Within SOGGA, VNbC (R3m) is found to have a volume of 12.3 Å³ per atom. Within GGA-PBEsol, KLaAg<sub>2</sub>I<sub>6</sub> (R3) is found to have a volume of 37.4 Å³ per atom. Mg<sub>4</sub>Au<sub>2</sub>In (R-3m) was studied in BEEF-vdW, where its volume equals 21.5 Å³ per atom. Within GGA-PBEsol, AgPbSeF (P4/nmm) is found to have a volume of 19.5 Å³ per atom. Fe2Co3Mn (P4mm) was studied in r²SCAN, where its volume equals 11.8 Å³ per atom. Within r2SCAN+D3(BJ), Cd<sub>7</sub>S<sub>6</sub>Se (R3m) is found to have a volume of 25.5 Å³ per atom. V<sub>5</sub>Ge (Cmmm) (under 5 GPa pressure) was studied in mBEEF, where its volume equals 12.9 Å³ per atom. YCrO<sub>3</sub> (R-3c) was studied in HSE06 (remark: not the ground state), where its volume equals 10.9 Å³ per atom. Within GGA-PBEsol, SrAl (Cmcm) is found to have a volume of 32.6 Å³ per atom. WInO<sub>4</sub> (C2/m) was studied in HSE06, where its volume equals 11.9 Å³ per atom. Within PET-OMAD-S (machine-learned potential), MgZnTe<sub>2</sub> (P-4m2) ((2,2) superlattice) is found to have a volume of 30.6 Å³ per atom. ScAgCuSi (F-43m) was studied in LAK, where its volume equals 16.2 Å³ per atom. Hg<sub>4</sub>Se<sub>3</sub>Te (R-3m) was studied in GGA-PBEsol, where its volume equals 23.8 Å³ per atom. Within vdW-DF-C09, Al3PSb2 (I-4m2) (+1% biaxial strain in the (110) plane) is found to have a volume of 26.7 Å³ per atom. BaTa<sub>2</sub>O<sub>6</sub> (P-31m) was studied in PET-OMAD-S (machine-learned potential), where its volume equals 15.5 Å³ per atom. Ge<sub>5</sub>SSe<sub>2</sub>Te<sub>2</sub> (R3m) (under biaxial strain of +2% in the (0001) plane) was studied in PET-OMat-S (machine-learned potential), where its volume equals 25.4 Å³ per atom. As measured, unstrained Si (Ia-3) has a volume of 18.26 Å³/atom (diffraction). BC8 Si (under biaxial strain of +1.5% in the (110) plane) was studied in GGA-PBEsol, where its volume equals 18.4 Å³ per atom. Within GGA-PBEsol, Ba<sub>2</sub>CuZnO<sub>4</sub> (P4/mmm) is found to have a volume of 17.0 Å³ per atom. In the lab, LaNi2P2 (I4/mmm) shows a volume of 15.47 Å³/atom (diffraction). Within PET-OMAD-S (machine-learned potential), LaNi<sub>2</sub>P<sub>2</sub> (I4/mmm) is found to have a volume of 14.9 Å³ per atom. In the lab, HgS (F-43m) shows a volume of 25.05 Å³/atom (diffraction). HgS (P4<sub>2</sub>/mnm) was studied in GGA-PBEsol, where its volume equals 26.7 Å³ per atom. Within optB88-vdW, AgAs<sub>3</sub> (R-3m) is found to have a volume of 20.9 Å³ per atom. MgHg<sub>2</sub>Se<sub>2</sub>Te (Imm2) was studied in LDA, where its volume equals 29.4 Å³ per atom. Hg<sub>3</sub>ZnSe<sub>4</sub> (Amm2) (under 2 GPa pressure) was studied in HSE06, where its volume equals 26.8 Å³ per atom. Within PET-OMat-S+D3(BJ) (machine-learned potential), F (I4/m) (under 1 GPa pressure) is found to have a volume of 14.9 Å³ per atom. Tl<sub>2</sub>AgBiCl<sub>6</sub> (Fm-3m) was studied in PET-OMAD-S (machine-learned potential), where its volume equals 29.2 Å³ per atom. Rb<sub>2</sub>KInBr<sub>4</sub> (P2/m) was studied in PET-OMat-S (machine-learned potential), where its volume equals 40.5 Å³ per atom. WMoSi4 (P4/mmm) was studied in HSE06, where its volume equals 13.3 Å³ per atom. Zr<sub>3</sub>IrAu<sub>2</sub>Zn<sub>3</sub> (P-62m) was studied in r²SCAN, where its volume equals 17.5 Å³ per atom. Within GGA-PBEsol, CdMgZn<sub>2</sub>Te<sub>4</sub> (I-4) is found to have a volume of 30.7 Å³ per atom. Within GGA-PBEsol, CsNaMg<sub>2</sub>AsP (Imm2) is found to have a volume of 27.4 Å³ per atom. Sr2Ni2Ru2Si3Ge (C2) was studied in HSE06, where its volume equals 17.5 Å³ per atom. Within GGA-PBEsol, Rb<sub>3</sub>Sc<sub>3</sub>TeSe<sub>5</sub> (Cm) is found to have a volume of 27.6 Å³ per atom.